Q: What does optB86b-vdW give for Ag (Fm-3m, cubic)?
A: The average v_F is 14.13 10⁵ m/s, the VRH shear modulus G is 31.87 GPa, the VRH Young's modulus is 87.01 GPa, the elastic stiffness coefficient c11 is 129.9 GPa, the elastic stiffness coefficient c12 is 96.38 GPa and the elastic stiffness coefficient c44 is 48.90 GPa.
Experimentally, Ag (Fm-3m) has a shear modulus of 30 GPa (bulk), a Young's modulus of 79 GPa (fcc), a C11 of 124 GPa (single crystal, 300 K), a C12 of 93.67 GPa (300 K, adiabatic) and a C44 of 43.7 GPa (single crystal, 293 K, isothermal).

Task: estimate the DFT-PBE result for MgAl intermetallic (Pm-3m, cubic) (remark: doubtful).
Answer: average v_F 13.13 10⁵ m/s

Q: What does r2SCAN+D3(BJ) give for AgAuCuBi intermetallic (P3m1, trigonal) (remark: doubtful)?
A: The average v_F is 9.258 10⁵ m/s.

Q: What does PW91 give for simple cubic Sn (under 0.5 GPa) (remark: doubtful)?
A: The average v_F is 13.03 10⁵ m/s.

Task: estimate the revPBE result for FeIr3 intermetallic (Pm-3m, cubic) (remark: not the ground state; doubtful).
Answer: average v_F 3.091 10⁵ m/s

Q: What does DFT-PBEsol give for hcp Co (P63/mmc, hexagonal) (remark: doubtful)?
A: The average v_F is 3.463 10⁵ m/s.

Q: What does DFT-PBE give for C1 N1 Nb2 (P3m1, trigonal) (-3% [1-100] uniaxial strain, lateral dimensions fixed) (remark: doubtful)?
A: The average v_F is 3.407 10⁵ m/s.

Task: estimate the DFT (LDA) result for Ga3Li intermetallic (Pm-3m, cubic) ((111)-plane biaxial strain: -1.6%) (remark: doubtful).
Answer: average v_F 12.56 10⁵ m/s

Q: What does DFT-PBE give for ordered Ga0.5Al0.5 (C2/m, monoclinic)?
A: The average v_F is 12.87 10⁵ m/s.

Task: estimate the DFT (LDA) result for ordered Hf0.5Zr0.5N (P-6m2, hexagonal) (+2.25% biaxial strain in (10-10), no Poisson relaxation) (remark: doubtful).
Answer: average v_F 4.641 10⁵ m/s

Task: estimate the DFT-r2SCAN result for Li2InSn intermetallic (Fm-3m, cubic) (under 4 GPa) (remark: doubtful).
Answer: average v_F 12.60 10⁵ m/s

Q: What does DFT (LDA) give for CoNiSnSi (cobalt nickel tin silicide) (P4mm, tetragonal) ((001)-plane biaxial strain: -1.5%)?
A: The average v_F is 3.612 10⁵ m/s, the E_strain is 2.272 meV/atom and the mean in-plane stress (negative in compression) is -1.690 GPa.

Q: What does DFT (LDA) give for C1 Ge2 (I4/mmm, tetragonal)?
A: The average v_F is 8.811 10⁵ m/s.

Q: What does rev-vdW-DF2 give for PdAu intermetallic (R-3m, rhombohedral) (-1.2% [1-100] uniaxial strain)?
A: The average v_F is 5.008 10⁵ m/s, the E_strain is 0.737 meV/atom and the applied uniaxial stress (σ > 0 for tension) is -1.369 GPa.

Q: What does LDA (VWN) give for BiSi3 (bismuth silicide) (Im-3m, cubic) ((001)-plane biaxial strain: +2%) (remark: doubtful)?
A: The average v_F is 8.776 10⁵ m/s.

Q: What does DFT (LDA) give for Ni3Pt intermetallic (Pm-3m, cubic) (in the Ni3Fe lattice) (remark: doubtful)?
A: The average v_F is 2.385 10⁵ m/s.

Q: What does DFT-PBEsol give for HfN (hafnium nitride) (Fm-3m, cubic) (in the NbN lattice) (remark: doubtful)?
A: The average v_F is 11.83 10⁵ m/s.

Task: estimate the PBE+D3(BJ) result for Cl1 Cu1 Sb1 Sc1 (R3m, rhombohedral).
Answer: average v_F 5.077 10⁵ m/s

Q: What does rSCAN give for CoNiGeSi (P4mm)?
A: The average v_F is 3.612 10⁵ m/s.

Task: estimate the LDA (VWN) result for YGaN2 (yttrium gallium nitride) (P4/mmm, tetragonal) (in the YInN2 lattice).
Answer: average v_F 3.300 10⁵ m/s

Q: What does DFT-PBEsol give for Gd2SeP (R-3m)?
A: The average v_F is 4.196 10⁵ m/s and the maximum atom-resolved spin moment is 6.766 μ_B.

Task: estimate the PBE+D3(BJ) result for Au1 S2 Sb1 (C2/m, monoclinic) (under 1 GPa) (remark: doubtful).
Answer: average v_F 8.057 10⁵ m/s

Task: estimate the WC result for hexagonal close-packed Ir ((11-20)-plane biaxial strain: -3%) (remark: doubtful).
Answer: average v_F 4.996 10⁵ m/s

Q: What does DFT (LDA) give for WNbCN (P4/mmm) (remark: doubtful)?
A: The average v_F is 6.172 10⁵ m/s.